Calculated properties

Cu2InGaSe4 (I-4) / r2SCAN (remark: without LO-TO splitting) / highest optical phonon frequency at Γ 232 cm-1
orthorhombic trilithium hexafluoroferrate / r²SCAN+U (remark: without LO-TO splitting) / highest optical phonon frequency at Γ 616 cm-1
ZnTe (zinc telluride) (Cmcm) / r²SCAN+rVV10 (remark: has imaginary modes; without LO-TO splitting) / highest optical phonon frequency at Γ 151 cm-1; vs measured: ZnTe (zinc blende, F-43m): highest zone-centre phonon 177 cm⁻¹ (single crystal, 300 K, off-resonance Raman)
Mn1 O4 Sn1 (Cmmm) / r²SCAN+U (remark: without LO-TO splitting) / highest optical phonon frequency at Γ 781 cm-1
Ag3AuTe2 (I4132) / r2SCAN (remark: without LO-TO splitting) / highest optical phonon frequency at Γ 179 cm-1
Mg1 Nd1 Si2 (I4<sub>1</sub>/amd) / r2SCAN (remark: without LO-TO splitting) / highest optical phonon frequency at Γ 472 cm-1
farringtonite (magnesium orthophosphate) / r2SCAN (remark: without LO-TO splitting) / highest optical phonon frequency at Γ 1146 cm-1
Ag2 S1 Sn1 Te3 Zn1 (Cm) / r²SCAN+rVV10 (remark: without LO-TO splitting) / highest optical phonon frequency at Γ 293 cm-1
F2 Gd2 O1 Se1 (P6<sub>3</sub>/m) / r2SCAN (remark: without LO-TO splitting) / highest optical phonon frequency at Γ 529 cm-1
B7 Br1 Co3 O13 (F222) / r²SCAN+U (remark: has imaginary modes; without LO-TO splitting) / highest optical phonon frequency at Γ 1250 cm-1
CaZrO<sub>3</sub> (calcium zirconium trioxide) (I4/mcm) / r2SCAN (remark: has imaginary modes; without LO-TO splitting) / highest optical phonon frequency at Γ 830 cm-1
Cu2ZrF8 (I222) / r2SCAN (remark: without LO-TO splitting) / highest optical phonon frequency at Γ 586 cm-1
Fe6 Sc1 Sn6 (P6/mmm) / r2SCAN (remark: without LO-TO splitting) / highest optical phonon frequency at Γ 256 cm-1
Al1 C1 Ti2 (R3m) / r2SCAN (remark: without LO-TO splitting) / highest optical phonon frequency at Γ 653 cm-1
C1 Co2 Nb4 (Fd-3m) / r2SCAN (remark: without LO-TO splitting) / highest optical phonon frequency at Γ 654 cm-1
C2H8Cl2MnN4O2 (Iba2) / r²SCAN+rVV10 (remark: without LO-TO splitting) / highest optical phonon frequency at Γ 3630 cm-1